First-principles data

formula  space group  functional  volume [Å³/atom]  experimental value
InS  R3m  r2SCAN  25  InS (Pnnm): volume 23.29 Å³/atom (diffraction)